Simulation summary

Compound & Symmetry & Case & Functional & Remark & Result & experiment \\
\hline
intermetallic NiCu₆ & No. 12 & uniaxial [010] strain of -0.75% & HSE06 hybrid DFT & - & average volume per atom 12 Å3/atom & - \\
intermetallic MnOs₄Co₂Pd & No. 139 & - & r2SCAN meta-GGA & doubtful: it relaxed to a cell whose proportions differ from the given one's by over 8% & lowest q = 0 optical phonon frequency ν_opt (minus sign if imaginary) -119.4 cm^-1 & - \\
intermetallic Rb₃CsAg₂Bi₂ & No. 6 & - & rMS-RPBEl & doubtful & reciprocal of the direction-averaged inverse hole effective mass 2.196 m0 & - \\
intermetallic MnFeCo₃Ni₃ & No. 99 & - & optB88-vdW & - & electronic DOS in a window of about ±0.2 eV centered on the Fermi energy 1.248 states/eV per atom; spin polarization near E_F 2.13 %; maximum site-projected spin moment 2.598 Bohr magnetons & - \\
HfSSe & P63mc & +1.5% uniaxial strain along [1-100] & HSE06 hybrid DFT & - & computed VBM–CBM gap 1.6 eV & - \\
Ni5Ga3 & Cmmm & - & DFT-LDA & - & electronic DOS in a window of about ±0.2 eV centered on the Fermi energy 0.484 states/eV per atom & - \\
TaN (tantalum nitride) & No. 186 & - & DFT (PBEsol) & - & electronic DOS in a window of about ±0.2 eV centered on the Fermi energy 0.226 states/eV per atom & - \\
CO₂ (carbon dioxide) & No. 60 & at 8 gigapascals & r2SCAN+D3(BJ) & - & average volume per atom 10 Å3/atom & CO2 (Pa-3) at ambient pressure: volume = 14.82 Å³/atom (150 K, diffraction) \\
aluminum iron oxide AlFeO₃ & No. 167 & - & HSE06 hybrid DFT & - & maximum site-projected spin moment 4.285 Bohr magnetons & - \\
intermetallic RhSn₂ & No. 225 & - & MACE-MPA-0 (machine-learned potential) & - & bulk modulus K 86 GPa & - \\
scandium nickel aluminum germanide Sc₂NiAl₄Ge₂ & No. 139 & - & PET-OMat-S (machine-learned potential) & - & heat of formation -0.6 eV atom⁻¹ & - \\
indium carbide In₄C₃ & No. 166 & uniaxial [112̄0] strain of +1.5% & r2SCAN meta-GGA & - & average volume per atom 17 Å3/atom & - \\
Tl₂RbAsF₆ & No. 225 & - & LAK & - & reciprocal of the direction-averaged inverse hole effective mass 1.549 m0 & - \\
intermetallic CoFe₅ & No. 38 & uniaxial [100] strain of +0.8% & DFT (PBEsol) & doubtful & computed VBM–CBM gap 0.0 eV & - \\
silver chromium tin sulfide Ag₂Cr₂SnS₆ & No. 12 & C2/m ordering, 67% unlike pairs & DFT (PBEsol) & - & average volume per atom 22 Å3/atom & - \\
cesium iron oxide Cs₃FeO₄ & No. 139 & - & HSE06 hybrid DFT & - & net magnetization 0.6 μ_B/atom & - \\